Simulation summary

We ran optB88-vdW on CuNi6Co in P4/mmm, No. 123 (-0.8% uniaxial strain along [001]) and found that its DOS near E_F (about ±0.2 eV) is 1.176 states/eV per atom, its spin polarization ratio near the Fermi energy is -71.11 % and its maximum local spin moment is 1.664 Bohr magnetons.
When CaCu5-type LaCo5 in P6/mmm (+1.2% biaxial strain in the (11-20) plane) is calculated with PBEsol, the DOS near E_F (about ±0.2 eV) is 1.557 states/eV per atom, the spin polarization ratio near the Fermi energy is -79.67 %, the maximum local spin moment is 1.461 Bohr magnetons, the energy difference ΔE with respect to the unstrained lattice is 1.548 meV/atom and the mean biaxial stress (tension positive) is 1.815 GPa. When unstrained LaCo5 (P6/mmm) is measured, the ordered moment is 1.6 μB (for Co, 293 K, time-of-flight neutron powder diffraction).
We ran PBE on Hf2Ba2P3Br3 in P-6m2, No. 187 (on the lattice of Ba2Hf2P3Cl3) and found that its DOS near E_F (about ±0.2 eV) is 0.233 states/eV per atom.
When InPt4Gd in F-43m, No. 216 is calculated with PBEsol, the DOS near E_F (about ±0.2 eV) is 0.569 states/eV per atom, the spin polarization ratio near the Fermi energy is -1.34 % and the maximum local spin moment is 6.917 Bohr magnetons.
When L10 MnNi is calculated with LDA, the DOS near E_F (about ±0.2 eV) is 0.805 states/eV per atom, the Fermi-surface average of v_F is 3.228 10⁵ m/s, the spin polarization ratio near the Fermi energy is -58.78 % and the maximum local spin moment is 3.316 Bohr magnetons.
When AlRhLi2 in F-43m, No. 216 (on the lattice of Li2RhGa) is calculated with r²SCAN, the DOS near E_F (about ±0.2 eV) is 0.311 states/eV per atom and the Fermi-surface average of v_F is 8.321 10⁵ m/s.
We ran PBEsol on VNbTi2N4 in C2/m, No. 12 (+3.6% biaxial strain in the (001) plane) and found that its DOS near E_F (about ±0.2 eV) is 0.490 states/eV per atom, its energy difference ΔE with respect to the unstrained lattice is 43.74 meV/atom and its mean biaxial stress (tension positive) is 19.71 GPa.
We ran PBE on NiRu in P3m1, No. 156 and found that its DOS near E_F (about ±0.2 eV) is 1.294 states/eV per atom.
When platinum is calculated with AM05, the DOS near E_F (about ±0.2 eV) is 1.775 states/eV per atom, the Fermi-surface average of v_F is 4.388 10⁵ m/s, the VRH shear modulus G is 68.66 GPa, the isotropic Young's modulus in the Voigt–Reuss–Hill (VRH) scheme is 191.1 GPa, the elastic constant C11 is 363.9 GPa and the elastic constant C12 is 258.7 GPa. Experimentally, it has a shear modulus of 64 GPa (approximate, sample dependent), a Young's modulus of 168 GPa (isotropic), a C11 of 347 GPa (fcc) and a C12 of 250.7 GPa (single crystal, 300 K).
When AuPdMgLi in F-43m, No. 216 is calculated with PBE, the DOS near E_F (about ±0.2 eV) is 0.333 states/eV per atom, the Fermi-surface average of v_F is 8.371 10⁵ m/s, the elastic constant C11 is 79.25 GPa, the elastic constant C12 is 86.28 GPa and the elastic constant C44 is 43.38 GPa.
We ran LDA on GaRhLi2 in F-43m, No. 216 (on the lattice of Li2AuGa) and found that its DOS near E_F (about ±0.2 eV) is 0.349 states/eV per atom and its Fermi-surface average of v_F is 7.420 10⁵ m/s.
When Co3RuGeSi3 in R3, No. 146 is calculated with PBE, the DOS near E_F (about ±0.2 eV) is 0.561 states/eV per atom, the spin polarization ratio near the Fermi energy is -50.47 % and the maximum local spin moment is 0.294 Bohr magnetons.
We ran PBEsol on a sheet of MoReS2Se2 (-1.6% biaxial strain in its plane) and found that its DOS near E_F (about ±0.2 eV) is 0.469 states/eV per atom.
When Ag4NbHfSc2 in Pmm2, No. 25 is calculated with LDA, the DOS near E_F (about ±0.2 eV) is 0.928 states/eV per atom.
We ran PBEsol on Hf4TiC5 in Immm (-0.8% biaxial strain in the (100) plane) and found that its DOS near E_F (about ±0.2 eV) is 0.140 states/eV per atom, its energy difference ΔE with respect to the unstrained lattice is 2.995 meV/atom and its mean biaxial stress (tension positive) is -4.729 GPa.
When PtCoMn2 in P4/mmm, No. 123 is calculated with r²SCAN, the DOS near E_F (about ±0.2 eV) is 0.455 states/eV per atom, the Fermi-surface average of v_F is 3.924 10⁵ m/s, the spin polarization ratio near the Fermi energy is 61.32 % and the maximum local spin moment is 3.653 Bohr magnetons.
We ran WC on RhPb2 in I4/mcm and found that its DOS near E_F (about ±0.2 eV) is 0.540 states/eV per atom.
We ran r²SCAN on Al6Ti2Ta in C222, No. 21 (at 10 GPa) (remark: doubtful: the average over energy may be far from the value at the Fermi level itself, and can even change the other way) and found that its DOS near E_F (about ±0.2 eV) is 0.982 states/eV per atom.
When ScBN2 in Cmm2, No. 35 is calculated with LDA, the DOS near E_F (about ±0.2 eV) is 0.241 states/eV per atom and the Fermi-surface average of v_F is 3.223 10⁵ m/s.
When copper(II) oxide in P63mc, No. 186 is calculated with r²SCAN, the DOS near E_F (about ±0.2 eV) is 1.126 states/eV per atom and the Fermi-surface average of v_F is 2.300 10⁵ m/s.
When Cu5Ca in P6/mmm, No. 191 is calculated with SCAN, the DOS near E_F (about ±0.2 eV) is 0.405 states/eV per atom.
When CuKH3 in Pm-3m, No. 221 is calculated with LDA (remark: doubtful), the DOS near E_F (about ±0.2 eV) is 0.129 states/eV per atom.
We ran PBE on NiCoSi4 in P4/mmm, No. 123 (+0.75% uniaxial strain along [001]) and found that its DOS near E_F (about ±0.2 eV) is 0.202 states/eV per atom.
We ran r²SCAN+rVV10 on NbTaN2 in Pmmn, No. 59 and found that its DOS near E_F (about ±0.2 eV) is 0.406 states/eV per atom.
When PdFe2 in I4/mmm, No. 139 is calculated with PBEsol, the DOS near E_F (about ±0.2 eV) is 0.819 states/eV per atom, the Fermi-surface average of v_F is 3.476 10⁵ m/s and the maximum local spin moment is 2.717 Bohr magnetons.
We ran PBE on PbSnNb2O6 in P4/mmm and found that its DOS near E_F (about ±0.2 eV) is 0.410 states/eV per atom.
We ran BLYP on CoRuSi2 in P4/mmm, No. 123 and found that its DOS near E_F (about ±0.2 eV) is 0.424 states/eV per atom and its Fermi-surface average of v_F is 4.210 10⁵ m/s.
When θ-dinickel silicide is calculated with revPBE, the DOS near E_F (about ±0.2 eV) is 0.542 states/eV per atom.
We ran LDA on TiKPI in R3m, No. 160 and found that its DOS near E_F (about ±0.2 eV) is 0.655 states/eV per atom, its Fermi-surface average of v_F is 1.115 10⁵ m/s, its spin polarization ratio near the Fermi energy is 73.29 % and its maximum local spin moment is 0.655 Bohr magnetons.
When V5CN4 in R-3m, No. 166 is calculated with PBEsol, the DOS near E_F (about ±0.2 eV) is 0.727 states/eV per atom.
We ran PBE on Ni4PdCo2 in R-3m, No. 166 (+2.4% biaxial strain in the (0001) plane, other dimensions held) and found that its DOS near E_F (about ±0.2 eV) is 1.470 states/eV per atom, its spin polarization ratio near the Fermi energy is -76.23 %, its maximum local spin moment is 1.847 Bohr magnetons, its energy difference ΔE with respect to the unstrained lattice is 17.68 meV/atom and its mean biaxial stress (tension positive) is 9.639 GPa.
When CoPSe3 in R-3, No. 148 is calculated with LDA, the DOS near E_F (about ±0.2 eV) is 0.357 states/eV per atom.